DFT results

Gd$_2$CuS$_4$ (space group C2/m, No. 12) was studied in PBE, where its D$_{calc}$ equals 5.44 g/cc and its cohesive energy equals 4.76 eV atom⁻¹.

CdI2-type VBr2 (space group P-3m1) was studied in r²SCAN, where its highest magnetic moment on any atom equals 2.54 μ_B, its saturation magnetisation μ_0M_s equals 0.00 T and its energy of the lowest non-ferromagnetic order relative to the ferromagnetic state equals -27 meV per magnetic atom.

Within PBE, Pr$_3$Mg$_3$CuAg$_2$ (space group P-62m, No. 189) is found to have a modulus of rigidity (G) of 14 GPa and a Young's modulus of 39 GPa.

Within r2SCAN+D3, monosilane (space group P2$_1$3, No. 198) is found to have a D$_{calc}$ of 0.76 g/cc and an E$_{hull}$ (compound itself excluded from the hull) of 12 meV/atom.

Within PBEsol, Na4Zr5S11 (space group P2/m) is found to have a D$_{calc}$ of 3.41 g/cc and a density of states at the Fermi energy of 0.27 per eV per atom.

tetraboron carbide (space group Cm, No. 8) was studied in r2SCAN+rVV10, where its mean atomic volume equals 7 A^3/atom.

KBC$_2$N$_4$ (space group I-42d, No. 122) was studied in HSE06, where its calculated minimum direct band gap equals 5.90 eV.

Within PBE, delta-vanadium mononitride is found to have a modulus of rigidity (G) of 156 GPa and a Young's modulus of 402 GPa. In experiments on it, the shear modulus is 159 GPa (isotropic average) and the Young's modulus is 357 GPa (NaCl type).

Within r²SCAN, NaTiAs (space group P4/nmm) is found to have a highest magnetic moment on any atom of 1.11 μ_B, a saturation magnetisation μ_0M_s of 0.00 T, an unsigned degree of spin polarisation at E$_F$ of 0.0 % and an energy of the lowest non-ferromagnetic order relative to the ferromagnetic state of -9 meV per magnetic atom.

Within HSEsol, Cs2HfCl6 (space group P-3m1) is found to have a calculated minimum direct band gap of 5.54 eV, a D$_{calc}$ of 4.00 g/cc and an E$_{hull}$ (compound itself excluded from the hull) of 13 meV/atom. Experimentally, Cs2HfCl6 (Fm-3m) has an optical gap of 5.6 eV (powder, photoluminescence excitation maximum of the intrinsic 375 nm emission) and a density of 3.9 g/cm³ (single crystal).

Within PBEsol, K2Pb2S3 (space group P21/m) is found to have a formation energy of -0.8 eV atom⁻¹.

Within PBE, PbF2 (space group P41212) is found to have a formation energy of -2.3 eV atom⁻¹. Experiment gives PbF2 (phase not stated) a formation enthalpy of -677 kJ/mol, or -2.34 eV/atom (298 K).